Simulation summary

With MACE-MPA-0 (machine-learned potential), we obtain for NiCo$_5$ZrGe$_6$ (Cmm2) (remark: without LO-TO splitting) a highest Γ-point phonon frequency of 318 cm⁻¹.

Calculations on Bi$_2$AuPt (P$\bar{3}$m1) with PBEsol (remark: without LO-TO splitting) yield a highest Γ-point phonon frequency of 159 cm⁻¹.

Calculations on Ga$_2$CdRh$_2$La$_3$ (Amm2) with PET-OMAD-S (machine-learned potential) (remark: without LO-TO splitting) yield a highest Γ-point phonon frequency of 178 cm⁻¹.

With r²SCAN+D3(BJ), we obtain for C8H6O4 (P-1) (at 2 GPa) (remark: without LO-TO splitting) a highest Γ-point phonon frequency of 3278 cm⁻¹.

Calculations on calcium manganite (CaMnO$_3$) (Cmcm) with MACE-MPA-0 (machine-learned potential) (remark: without LO-TO splitting) yield a highest Γ-point phonon frequency of 734 cm⁻¹.

Calculations on GaAuClBr$_3$ (P1) with PET-OMAD-S (machine-learned potential) (remark: without LO-TO splitting) yield a highest Γ-point phonon frequency of 385 cm⁻¹.

With MACE-MPA-0 (machine-learned potential), we obtain for AgNbHf (I4mm) (remark: without LO-TO splitting) a highest Γ-point phonon frequency of 173 cm⁻¹.

Calculations on Al$_2$CuNi$_3$ (P3m1) with HSE06 (remark: without LO-TO splitting) yield a highest Γ-point phonon frequency of 383 cm⁻¹.

With PET-OMat-S (machine-learned potential), we obtain for Ir$_3$FeTa$_2$ (Cmmm) (remark: without LO-TO splitting) a highest Γ-point phonon frequency of 218 cm⁻¹.

With PET-MAD-S 1.6 (machine-learned potential), we obtain for Au$_3$Nb$_4$ (P6/mmm) (remark: without LO-TO splitting) a highest Γ-point phonon frequency of 312 cm⁻¹.

With PBEsol, we obtain for zirconium dodecaboride (ZrB$_{12}$) (Fm$\bar{3}$m) (+1.2% (111) biaxial strain) (remark: without LO-TO splitting) a highest Γ-point phonon frequency of 1080 cm⁻¹. Measurements on unstrained ZrB12 (Fm-3m) find a highest zone-centre phonon of 1090 cm⁻¹ (single crystal, polarised Raman scattering).

Calculations on CoRh$_2$Nb (P4/mmm) with SevenNet-0 (machine-learned potential) (remark: without LO-TO splitting) yield a highest Γ-point phonon frequency of 200 cm⁻¹.

Calculations on Pb$_3$Cd$_4$S$_6$Se (R3m) with PET-MAD-S 1.6 (machine-learned potential) (remark: without LO-TO splitting) yield a highest Γ-point phonon frequency of 292 cm⁻¹.

With MACE-MPA-0 (machine-learned potential), we obtain for Pb$_2$HfBaO$_6$ (F$\bar{4}$3m) (remark: without LO-TO splitting) a highest Γ-point phonon frequency of 736 cm⁻¹.

With EAM (force field), we obtain for Cu3Co4Ni5 (Pmm2) (remark: without LO-TO splitting) a highest Γ-point phonon frequency of 310 cm⁻¹.

With PBEsol, we obtain for Ba$_2$SbBr (R$\bar{3}$m) (remark: without LO-TO splitting) a highest Γ-point phonon frequency of 112 cm⁻¹.

Calculations on Zn$_4$Cd$_3$S$_3$Se$_4$ (R3m) with MACE-MPA-0 (machine-learned potential) (remark: without LO-TO splitting) yield a highest Γ-point phonon frequency of 253 cm⁻¹.

Calculations on C$_7$H$_5$IO$_2$ (P2$_1$) (at 1.5 GPa) with r²SCAN+D3(BJ) (remark: without LO-TO splitting) yield a highest Γ-point phonon frequency of 3217 cm⁻¹.

With PBEsol, we obtain for CuAlW2O8 (P-3m1) (remark: without LO-TO splitting) a highest Γ-point phonon frequency of 991 cm⁻¹.

With PBEsol, we obtain for Mn2Fe3Co2 (Cm) (remark: without LO-TO splitting) a highest Γ-point phonon frequency of 321 cm⁻¹.

Calculations on NbMnCoPt (Pmmm) with LDA (remark: without LO-TO splitting) yield a highest Γ-point phonon frequency of 270 cm⁻¹.

With MACE-MPA-0 (machine-learned potential), we obtain for Al$_3$In$_2$NSb$_4$ (R3m) (remark: without LO-TO splitting) a highest Γ-point phonon frequency of 684 cm⁻¹.

Calculations on MoZr$_2$Ge$_6$ (C222) with PBEsol (remark: without LO-TO splitting) yield a highest Γ-point phonon frequency of 264 cm⁻¹.

With SevenNet-l3i5 (machine-learned potential), we obtain for FeNi2S4 (C2/m) (remark: without LO-TO splitting) a highest Γ-point phonon frequency of 356 cm⁻¹.